First-principles data

With AM05, we obtain for Sr<sub>2</sub>BiFeO<sub>6</sub> (space group #225) (remark: not the ground state) a magnetization M of 0.29 Bohr magnetons per atom.
Calculations on CoPd (space group #156) with RPBE yield a magnetization M of 1.09 Bohr magnetons per atom. In experiments on CoPd (alloy, Fm-3m), the saturation moment per atom is 1.165 μB (magnetic induction).
With LDA, we obtain for InCoF<sub>4</sub> (space group #215) (cell parameters taken from InTiF<sub>4</sub>) a magnetization M of 0.66 Bohr magnetons per atom.
Calculations on HfMn (space group #221) with r²SCAN (remark: doubtful: the cell isn't fully relaxed) yield a magnetization M of 0.80 Bohr magnetons per atom.
Calculations on MnRuCo2Pt2Ni2 (space group P4/mmm) with r²SCAN yield a magnetization M of 1.34 Bohr magnetons per atom.
With PBE+U, we obtain for Gd<sub>3</sub>AsO<sub>7</sub> (space group #20) a magnetization M of 0.00 Bohr magnetons per atom.
With PBE+U, we obtain for Na2MnO3 (space group C2/m) a magnetization M of 0.50 Bohr magnetons per atom.
Calculations on Na3Co4Ge4 (space group I-43m) with PBE yield a magnetization M of 0.00 Bohr magnetons per atom.